formula & symmetry & case & functional & remark & highest zone-center phonon frequency [cm⁻¹] & expt. \\
\hline
InS (indium monosulfide) & - & two-dimensional structure, using the InSe cell parameters & DFT (PBE) & without LO-TO splitting & 251 & - \\
W$_{3}$Nb & P2/m, no. 10 & - & PET-OMAD-S (machine-learned potential) & without LO-TO splitting & 234 & - \\
SiGe$_{5}$P$_{8}$ & Pm, no. 6 & - & PET-MAD-S 1.6 (machine-learned potential) & without LO-TO splitting & 508 & - \\
InGa3As4 & P-4m2 & on the lattice of InGa3P4 & DFT (PBEsol) & without LO-TO splitting & 297 & - \\
Cs$_{2}$TaNbO$_{6}$ & Pmm2, no. 25 & - & MACE-MPA-0 (machine-learned potential) & without LO-TO splitting & 808 & - \\
SnSiGe2 & P3m1 & +1% biaxial strain in the (0001) plane & PET-OMAD-S (machine-learned potential) & without LO-TO splitting & 341 & - \\
Se2MoO9 & Cmmm & - & PET-OMat-S (machine-learned potential) & without LO-TO splitting & 761 & - \\
hcp Ru & P63/mmc & -1.5% biaxial strain in the (10-10) plane & PET-OMAD-S (machine-learned potential) & without LO-TO splitting & 280 & - \\
IrCo$_{2}$Ni & Pmm2, no. 25 & - & PET-OMat-S (machine-learned potential) & without LO-TO splitting & 259 & - \\
MgCdZn2S4 & Pm & - & DFT (PBEsol) & without LO-TO splitting & 373 & - \\
CuFeHf$_{2}$O$_{6}$ & R3, no. 146 & - & MACE-MPA-0 (machine-learned potential) & without LO-TO splitting & 602 & - \\
NbSeTe & P-6m2, no. 187 & - & vdW-DF2 & without LO-TO splitting & 234 & - \\
spinel MgRh$_{2}$O$_{4}$ & - & - & DFT (PBE) & without LO-TO splitting & 591 & - \\
trirutile-type lithium hexafluorotitanate & - & -4.5% (001) biaxial strain & DFT (PBEsol) & without LO-TO splitting & 708 & - \\
t-zirconium dioxide & - & -1.2% (001) biaxial strain & rigid-ion Morse (force field) & doubtful; without LO-TO splitting & 751 & unstrained ZrO2 (tetragonal, P42/nmc): highest zone-centre phonon 648 cm⁻¹ (powder, Raman spectroscopy) \\
LiCd2 & P6/mmm & on the lattice of LiAg2 & PBE+D3(BJ) & without LO-TO splitting & 285 & - \\